Compound; Space group; System; Theory; Remark; Result; lab value
MgCdZn4Se2Te4; C222; +2.4% shear strain between [100] and [010]; DFT-PBEsol; -; "energy difference ΔE with respect to the unstrained lattice 1.206 meV/atom; shear stress 0.580 GPa"; -
Ba2Br3H3O3Sr; R3, rhombohedral; uniaxial strain ∥ [11-20]: -1%; DFT-r2SCAN; -; "lowest zone-center optical phonon frequency (negative if imaginary) 40.58 cm⁻¹; average high-frequency dielectric constant 3.031; zero-frequency electronic refractive index (directional average) 1.741"; -
AlCr3; Fm-3m, cubic; -; DFT-r2SCAN; doubtful; "mass density 5.618 g/cc; mean nearest-neighbour (NN) spacing 2.599 Å; unit cell dimension a 6.003 Å; average nearest-neighbor distance at the 8-coordinate Cr site 2.599 Å"; -
Sr2AgAuO4; C2/m; -; DFT-r2SCAN; -; calculated energy band gap 1.0 eV; -
ZrPd2Au; I4/mmm; at 20 GPa; r2SCAN+SOC; -; mean atomic volume 15 A^3/atom; -
AlCu6Ga2Mg3; C2/m, monoclinic; -; PET-OMAD-S (machine-learned potential); -; "polycrystalline shear modulus in the Voigt-Reuss-Hill approximation 32.92 GPa; Young's modulus (Voigt–Reuss–Hill average) 88.14 GPa; frequency of the highest optical mode at Γ in the computed cell 332.2 cm⁻¹; formation energy referenced to the P4/mmm phases of MgCu2Ga and MgCu2Al 4.583 meV/atom; isotropic Poisson ratio (VRH) 0.339; aggregate compressional wave velocity V_P 4.660 km/s"; -
SeZn; R3m, rhombohedral; -; PET-MAD-S 1.6 (machine-learned potential); -; mean atomic volume 23 A^3/atom; SeZn (F-43m): volume 22.76 Å³/atom (diffraction)
AuIn4Sb5; Imm2, orthorhombic; -; SCAN+rVV10; doubtful: it includes the strain energy of another functional's geometry; enthalpy of formation -0.1 eV atom⁻¹; -
Al3Co6CuW2; I4mm, tetragonal; -; PET-OMat-S (machine-learned potential); -; "polycrystalline shear modulus in the Voigt-Reuss-Hill approximation 106.9 GPa; Young's modulus (Voigt–Reuss–Hill average) 272.6 GPa; frequency of the highest optical mode at Γ in the computed cell 405.1 cm⁻¹; formation energy referenced to the P4/mmm phases of WCo3Al2 and WCo3Cu2 -1.386 meV/atom; isotropic Poisson ratio (VRH) 0.275; aggregate compressional wave velocity V_P 5.882 km/s"; -
SZn; R3m, rhombohedral; (0001) biaxial strain, ε = +1.5%; DD-r2SCANH; -; calculated energy band gap 3.7 eV; unstrained SZn (sphalerite, F-43m): band gap 3.6 eV
HfInNTi; P-3m1, trigonal; -; MACE-MPA-0 (machine-learned potential); -; lowest zone-center optical phonon frequency (negative if imaginary) 54.06 cm⁻¹; -
Al2PtYZn; I4mm, tetragonal; -; DFT-HSE06; without LO-TO splitting; highest optical phonon frequency at Γ 331 cm⁻¹; -
ordered PbCdS0.5Se1.5; Pm, monoclinic; applied [001]–[010] shear of +2.4%; DFT-HSE06; -; "calculated direct band gap 1.130 eV; energy difference ΔE with respect to the unstrained lattice 0.932 meV/atom; shear stress 0.488 GPa"; -
Pd2Si; P-62m; -; MACE-MPA-0 (machine-learned potential); -; enthalpy of formation -0.7 eV atom⁻¹; formation enthalpy -240 kJ/mol (298 K)
Ca4AlAs; P4/mmm; -; PET-OMat-S (machine-learned potential); -; "polycrystalline shear modulus in the Voigt-Reuss-Hill approximation 16.31 GPa; Young's modulus (Voigt–Reuss–Hill average) 41.24 GPa; C11 46.71 GPa; C12 27.84 GPa; C13 12.49 GPa; C33 62.90 GPa"; -
Ag2MgSiTe4; I-4, tetragonal; -; DFT-PBEsol; doubtful; "average high-frequency dielectric constant 9.871; zero-frequency electronic refractive index (directional average) 3.142"; -
Na2Pd3Se4; Fmmm, orthorhombic; -; DFT-PBEsol; without LO-TO splitting; highest optical phonon frequency at Γ 265 cm⁻¹; -
V3Cr; Fm-3m; on the lattice of V3Mo; DFT-r2SCAN; doubtful; "spin polarisation in the vicinity of the Fermi level -36.05 %; largest on-site spin moment 1.586 μ_B"; -
Cr4NbTi; F-43m, cubic; -; DFT-HSE06; -; mean atomic volume 13 A^3/atom; -
BeCd3S3Te; R3m, rhombohedral; -; LC-ωPBE; -; calculated energy band gap 6.8 eV; -
Ag2CsF6Rh; R-3, rhombohedral; uniaxial strain ∥ [11-20]: -0.8%; HSE12s+SOC; -; calculated direct band gap 4.598 eV; -
Cl6SrTh; R-3, rhombohedral; -; SevenNet-0 (machine-learned potential); doubtful: it relaxed to a cell whose proportions differ from the given one's by over 8%; bulk modulus 5 GPa; -
Bi4O7; P-1, triclinic; -; DFT-r2SCAN; -; "lowest zone-center optical phonon frequency (negative if imaginary) 51.50 cm⁻¹; average high-frequency dielectric constant 6.093; zero-frequency electronic refractive index (directional average) 2.468"; -
Ba2MnO6Sn; Fm-3m, cubic; -; DFT-r2SCAN; not the ground state; magnetic moment 0.3 μB per atom; -